Computed values

RhMg2 (C2/m) by OFR2 -> calculated band gap 0.00 eV
Ta2AlTiC4 (P2/m) by GGA-PBEsol -> volume 10.4 Å³ per atom
MgCaSi2N4 (I-4) by r²SCAN+D4 -> lowest optical phonon at the zone centre (negative if imaginary) 202.4 cm⁻¹, mean electronic relative permittivity 4.483, long-wavelength refractive index (mean over directions) 2.117, birefringence (extraordinary less ordinary index) 0.023
GeS2 (P41212) by OFR2 -> volume 23.1 Å³ per atom [expt.: GeS2 (I-42d): volume = 22.88 Å³/atom (diffraction)]
AlB2-type MgB2 (P6/mmm) by mBEEF -> density of states within about 0.2 eV of the Fermi level 0.216 states/eV per atom, mean Fermi velocity 8.588 10⁵ m/s
MgSr3O (Pm-3m) by GGA-PBEsol -> bulk modulus 34 GPa
Ca3NF3 (Pm-3m) by r²SCAN -> volume 15.7 Å³ per atom
RhIr2 (Immm) by HSE -> density of states within about 0.2 eV of the Fermi level 0.701 states/eV per atom, mean Fermi velocity 6.744 10⁵ m/s
ZrWSn2Se8 (C2/m) by GGA-PBEsol -> density of states within about 0.4 eV of the Fermi level 0.454 states/eV per atom, shear modulus (Hill average) 16.18 GPa, Young's modulus (Hill average) 41.05 GPa, highest zone-centre vibration of the computed cell 233.7 cm⁻¹, Poisson's ratio (Hill average) 0.269, longitudinal speed of sound in a polycrystal 2.864 km/s
GaNaFr2Cl6 (Fm-3m) by r²SCAN -> density 4.373 g/cm³, mean distance to the nearest neighbour 2.699 Å, lattice constant a 10.45 Å, mean distance from Cl to its nearest neighbour 2.393 Å
Ta3Pt (Pm-3n) by r²SCAN -> volume 17.2 Å³ per atom
chalcopyrite-type SnZnP2 by PET-OMat-S+D3(BJ) (machine-learned potential) -> mean lattice thermal conductivity at 300 K 39.47 W/(m K), lattice thermal conductivity across the c axis at 300 K 39.04 W/(m K), lattice thermal conductivity along the c axis at 300 K 40.33 W/(m K), mean lattice thermal conductivity at 300 K with a single isotope of each element 45.58 W/(m K) [expt.: thermal conductivity = 4.2 W/(m K) (polycrystal, 300 K, flash thermal diffusivity)]